DFT-PBEsol gives TiP (space group P6_3/mmc, #194) a volume of 15.0 A^3/atom.

DFT-r2SCAN gives Ag2S (space group Cmcm) an enthalpy of formation of -0.12 eV per atom. When Ag2S (α) is measured, the formation enthalpy is -32.59 kJ/mol (298.15 K).

DFT-r2SCAN gives Hf2TiO3 (space group P-62m, #189) an enthalpy of formation of -2.75 eV per atom.

DFT-r2SCAN predicts that Cs2Zn3S4 (space group P4_2/mcm, #132) has a total magnetic moment per atom of 0.00 μB per atom.

DFT-r2SCAN predicts that LiBeN (space group R-3m, #166) has a ΔE vs. competing phases of 32 meV per atom.

rev-vdW-DF2 gives K2CuScCl6 (space group R3, #146) a volumetric mass density of 2.57 g cm⁻³ and a ΔE vs. competing phases of 30 meV per atom.

r2SCAN+rVV10 gives ThNTe (space group I4/mmm) a total magnetic moment per atom of 0.00 μB per atom.

DFT-HSE06 predicts that BiTiO3Br (space group C2/m, #12) has a computed minimum direct band gap of 3.52 eV.

PBEsol interface lineup with HSE06 oxide band edges predicts that TiN on 1.8 nm HfO2 and 0.75 nm SiO2, cap plane with 1 Al and 1 Y has a Φm,eff of 4.03 eV.

DD-r2SCANH with spin-orbit coupling predicts that Sr2Sb2O7 weberite has a computed band gap of 4.67 eV. Experimentally, Sr2Sb2O7 (Imma) has a band gap of 3.86 eV.

DFT-r2SCAN predicts that TmPaO4 (space group P4/mmm) has a volume of 12.5 A^3/atom.

PBEsol Born-Oppenheimer dynamics with relativistic knock-on kinematics gives Tl displaced from its lattice site in InP at −0.2% strain a knock-on threshold electron energy of 498 keV.

Quantum ESPRESSO (PBE, equivalent core) gives the dimer structure with HO–Si(O)(O)–Si–H bonding a core-level shift (CLS) of O 1s of 0.77 eV, a Si 2p core-level shift of the left atom of 3.02 eV and a Si 2p binding energy shift of the right atom of 0.41 eV.

DFT-r2SCAN predicts that Cu5Zn3S6 (space group Cm, #8) has a volumetric mass density of 4.87 g cm⁻³, a ΔE vs. competing phases of 23 meV per atom, an atomisation energy per atom of 3.51 eV per atom and a density of states at the Fermi level of 0.25 per eV per atom.

DFT-r2SCAN gives MgAu2Ga (space group P6_3/mmc, #194) a volume of 18.1 A^3/atom. As measured, it has a volume of 17.91 Å³/atom (297 K, diffraction).

the study of a defect (r2SCAN, against HSE06's band edges, with one trapped carrier's self-interaction removed) predicts that a silicon-on-vanadium substitution (Si_V) in scheelite-type TmVO4 has a peak position of the acceptor luminescence band of 1.95 eV.